First-principles data

Task: estimate the HSE result for monoclinic ordered Si₀.₅Ge₀.₃₇₅Sn₀.₁₂₅ (Pm, no. 6) (ε_biaxial = +0.75%, strain plane (100) in the ordered-cell basis).
Answer: calculated gap between the highest occupied and lowest unoccupied levels 0.056 eV

In the lab, AlAs (F-43m) shows an electron affinity of 3.5 eV (300 K).
Task: estimate the GGA-PBE result for the (11-20) surface plane of WZ aluminium arsenide (8.0 Å thick film).
Answer: conduction band minimum below the vacuum level 3.82 eV

Task: estimate the DFT-LDA result for As_S (site 3 of 3) in trigonal ordered W₀.₂₅Mo₀.₇₅S₀.₇₅Se₁.₂₅ (P3m1, no. 156) (1-in-9 replacement).
Answer: calculated gap between the highest occupied and lowest unoccupied levels 0.000 eV

Task: estimate the r²SCAN result for P_O (next to 2 Ru and 1 W) in orthorhombic RuWO₄ (Cmmm, no. 65) (25% P doping).
Answer: length of lattice vector a 8.039 Å, cell length b 6.859 Å, unit cell dimension c 2.931 Å, mean dopant–neighbour distance over the 3 closest atoms 2.336 Å and volume change per atom 23.30 %

Q: What does GGA-PBEsol give for Fe5Co2 (C2/m)?
A: The largest single-site spin moment (m_max) is 2.570 μB.

Task: estimate the GGA-PBE result for orthorhombic FeMnLi₂As₂O₈ (Pmc2₁, no. 26) (remark: not the ground state).
Answer: mean atomic volume 11.7 Å^3/atom

Measurements on Zr0.5Ti0.5O2 (alloy, Pbcn) find a band gap of 3.65 eV (diffuse reflectance at room temperature).
Q: What does HSE give for tetragonal ordered Zr₀.₅Ti₀.₅O₂ (I-4m2, no. 119)?
A: The calculated energy band gap is 3.69 eV.

Q: What does LAK give for the (010) surface of Mg2SnO4 (Pbam) (14.7 Å film)?
A: The conduction band minimum below the vacuum level is 3.29 eV.

Task: estimate the rev-vdW-DF2 result for Liᵢ⁰ in rhombohedral ordered Ge₀.₇₅Si₀.₂₅ (R-3m, no. 166) (supercell of 32 atoms, under germanium-rich conditions) (remark: doubtful: it includes the strain energy of another functional's geometry).
Answer: formation enthalpy 0.25 eV

Q: What does GGA-PBE give for a freestanding sheet of trigonal WSTe (P-3m1, no. 164) (2-layer slab)?
A: The hole effective mass (harmonic mean over directions) is 0.455 mₑ.

Q: What does PET-OMat-S (machine-learned potential) give for monoclinic Sn₄NiCo₂Au (P2/m, no. 10)?
A: The incompressibility is 104 GPa.

Task: estimate the r²SCAN result for Pd4SiGe3 (R3) (remark: doubtful: it includes the strain energy of another functional's geometry).
Answer: ΔH_f -0.27 eV per atom

Q: What does GGA-PBE give for P_C in cubic Si₇C (P-43m, no. 215) (1-in-4 replacement)?
A: The length of lattice vector a is 5.249 Å, the mean dopant–neighbour distance over the 4 closest atoms is 2.399 Å and the volume change per atom is 3.168 %.

Task: estimate the PET-OMAD-S (machine-learned potential) result for NaCl-type hafnium monocarbide.
Answer: mean atomic volume 12.2 Å^3/atom

Task: estimate the GGA-PBEsol result for the (100) surface plane of tetragonal CuNaSe (P4/nmm, no. 129) (6.0 Å thick film).
Answer: γ_surf 0.42 J m⁻²

Task: estimate the DFT-LDA result for the (11-20) surface of Pb3S2Se (P-3m1) (8.4 Å film).
Answer: γ_surf 0.44 J m⁻²